First-principles data

## niningerite (magnesium monosulfide)
SCAN results
calculated min. direct gap: 4.710 eV

## In2GaSb3 (P3m1, #156)
PET-OMAD-S (machine-learned potential) results
heat of formation: -0.1 eV/atom

## LiAgF2 (R-3m, #166), -1% [1-100] uniaxial strain
RPBE results
strain energy: 0.067 meV per atom
uniaxial stress (tension positive): -0.553 GPa

## AlBNP (P-6m2, #187), under +4.5% shear between [1-100] and [11-20]
PET-MAD-S 1.6+D3(BJ) (machine-learned potential) results
strain energy: 13.84 meV per atom
shear stress: 6.671 GPa

## Hf2ZrGeO8 (C222, #21)
DFT (r2SCAN) results
calculated Eg: 4.6 eV

## SnGeSiO6 (P2, #3)
SevenNet-l3i5 (machine-learned potential) results
V/N: 18 Å³ per atom

## Cu2O (red copper oxide) (Pn-3m, #224), +2.4% biaxial strain parallel to (001)
MACE-MPA-0 (machine-learned potential) results
strain energy: 2.906 meV per atom
mean in-plane stress σ∥ (positive = tensile): 1.459 GPa

## TiCo (Pm-3m)
DFT (r2SCAN) results
remark: not the ground state
elastic stiffness constant C12: 104.0 GPa
elastic stiffness constant C44: 89.60 GPa
maximum atom-resolved spin moment: 1.371 μB
Hill-averaged Poisson ratio: 0.269
longitudinal sound velocity vl (polycrystalline): 6.460 km s⁻¹
polycrystalline transverse sound velocity: 3.631 km s⁻¹
experiment: C12 = 129 GPa (rectangular parallelepiped resonance), C44 = 68 GPa (rectangular parallelepiped resonance)

## IrPtAl2 (P4/mmm, #123), +1% biaxial strain parallel to (001)
revTPSS results
calculated Eg: 0.0 eV

## HfTiVN3 (P-3m1, #164), P-3m1 chemical order, 0% hetero-pairs
DFT (r2SCAN) results
density: 8.893 g/cc
average nearest-neighbor distance: 2.133 Å
length of lattice vector a: 3.059 Å
c-axis lattice parameter: 14.72 Å

## LaTaO4 (Cmc21), -1.2% biaxial strain in the (001) plane
WC results
calculated min. direct gap: 3.638 eV

## cubic barium difluoride, -0.8% [111] uniaxial strain
PBE+D3 results
strain energy: 0.257 meV per atom
uniaxial stress (tension positive): -0.505 GPa

## SnO (tin(II) oxide) (Pmn2_1, #31), under +1.8% shear between [001] and [100]
rev-vdW-DF2 results
strain energy: 0.450 meV per atom
shear stress: 0.393 GPa

## Mo2Co (Fm-3m, #225)
DFT (PBE) results
electronic density of states near the Fermi level (within about 0.2 eV): 1.275 states/eV per atom

## ordered Sc0.5Al0.5N (R-3m, #166)
DFT (PBEsol) results
directional harmonic mean hole mass ⟨1/mh*⟩⁻¹: 0.482 m_e

## ordered W0.625Mo0.375 (P2, #3)
WC results
electronic density of states near the Fermi level (within about 0.2 eV): 0.506 states/eV per atom

## AlB3N2P2 (P3m1, #156), 0.5 GPa
PBE+D3(BJ) results
length of lattice vector a: 2.699 Å
c-axis lattice parameter: 12.25 Å
density: 3.209 g/cc
average nearest-neighbor distance: 1.731 Å
min. B–1NN distance: 1.546 Å
maximum first-shell bond length around boron: 1.639 Å

## TiPdSi2 (P4/mmm)
DFT (PBEsol) results
heat of formation: -0.6 eV/atom

## AuNi3Sn4 (Pmma, #51)
DFT (PBEsol) results
V/N: 18 Å³ per atom

## K2NiF4-type distrontium stannate (I4/mmm, #139), -0.8% biaxial strain parallel to (110)
PET-OMAD-S (machine-learned potential) results
V/N: 15 Å³ per atom

## NaLaTi2O6 (I-42m), -2.25% uniaxial strain along [001]
SevenNet-0 (machine-learned potential) results
strain energy: 4.943 meV per atom
uniaxial stress (tension positive): -6.117 GPa

## Mn3Pd3AsP2 (P-6, #174)
PET-OMat-S (machine-learned potential) results
V/N: 15 Å³ per atom

## Fe2Co2PtNi7 (Pmm2, #25), +1.5% biaxial strain parallel to (001)
DFT (PBE) results
maximum first-shell bond length around cobalt: 2.592 Å
strain perpendicular to the (001) plane: -1.826 %

## CdCl2 (cadmium dichloride) (R-3m, #166), +1% biaxial strain parallel to (0001)
PBE+D3 results
effective mass of electrons: 0.38 m_e